DFT results

With PET-OMat-S (machine-learned potential), we obtain for Ti6Al2P (space group P-62m) a G_VRH of 58.48 GPa, a Hill Young's modulus EH of 150.9 GPa, an elastic tensor component C11 of 205.3 GPa, an elastic tensor component C12 of 64.72 GPa, an elastic tensor component C13 of 100.9 GPa and an elastic tensor component C33 of 142.0 GPa. With r²SCAN, we obtain for Ti2GaN (space group P63/mmc) (+1.5% uniaxial strain along [0001]) a mean ε_trans of -0.366 %. Calculations on LaIr2Zn2 (space group I4/mmm) (+3.6% shear strain between [100] and [001]) with HISS yield a density of states N(E) averaged over approximately EF ± 0.2 eV of 0.281 states/eV per atom, an energy relative to the unstrained structure of 2.004 meV per atom and a shear stress component of 0.886 GPa. With HSE06, we obtain for V3C (space group Pnma) a density of states N(E) averaged over approximately EF ± 0.4 eV of 0.511 states/eV per atom. Calculations on Ca2GdIn9 (space group I4/mmm) with PBEsol yield a density of states N(E) averaged over approximately EF ± 0.4 eV of 0.588 states/eV per atom, a spin polarisation in the vicinity of the Fermi level of -18.47 % and a largest on-site spin moment of 6.803 Bohr magnetons. Calculations on Zn2Hg2SeTe3 (space group P3m1) with PBEsol yield a density ρ of 6.931 g cm⁻³, a ⟨dNN⟩ of 2.641 Å, a lattice parameter a of 4.366 Å, a unit-cell parameter c of 14.42 Å and an average distance from the Zn site to its 4 nearest neighbors of 2.649 Å. With PBEsol, we obtain for Cs2ZnClI3 (space group Immm) a directional harmonic mean hole mass ⟨1/mh*⟩⁻¹ of 3.829 m_0, a G_VRH of 4.74 GPa, a Hill Young's modulus EH of 12.80 GPa, a Poisson's ratio (Hill) of 0.351 and a polycrystalline longitudinal sound velocity of 2.135 km/s. With MACE-MPA-0 (machine-learned potential), we obtain for γ-magnesium hydride (space group Pbcn) (-0.8% uniaxial strain along [010]) a volume of 10.0 A^3/atom. When unstrained MgH2 (P42/mnm) is measured, the volume is 10.27 Å³/atom (diffraction). With BEEF-vdW, we obtain for Ga6TeSe2S3 (space group P3m1) (+0.5% uniaxial strain along [1-100]) a σ (uniaxial, tension positive) of 0.377 GPa. Calculations on Ta5Rh (space group Cmmm) (+2% uniaxial strain along [100]) with HSE03 yield a density of states N(E) averaged over approximately EF ± 0.2 eV of 0.599 states/eV per atom, an energy relative to the unstrained structure of 3.482 meV per atom and a σ (uniaxial, tension positive) of 3.059 GPa. With PET-MAD-S 1.6 (machine-learned potential), we obtain for Ca2GeS4 (space group P21/m) (-2.4% uniaxial strain along [001]) an energy relative to the unstrained structure of 3.078 meV per atom and a σ (uniaxial, tension positive) of -1.820 GPa. Calculations on Ru2Al3Ga (space group C2) with PET-OMat-S (machine-learned potential) yield a G_VRH of 86.57 GPa, a Hill Young's modulus EH of 220.2 GPa, a Poisson's ratio (Hill) of 0.272, a polycrystalline longitudinal sound velocity of 6.326 km/s, a S-wave velocity of the polycrystalline material of 3.541 km/s and an elastic Debye temperature θD of 485.2 K.